How well do first-principles methods describe EuNi2P2 (I4/mmm)?

Density. Measurements give 7.49 g/cm³ (ThCr2Si2 type, X-ray density, X-ray diffraction). Calculations give 7.44 g/cm³ with PBE and 7.52 g/cm³ with r2SCAN.

Plasma energy. Experiment gives 3.9 eV (single crystal, infrared reflectivity). Calculations give 3.47 eV with r2SCAN.

Debye temperature. In the lab it is 276 K (single crystal, calorimetric, T^3 term of the heat capacity below 10 K). Calculations give 436 K with r2SCAN.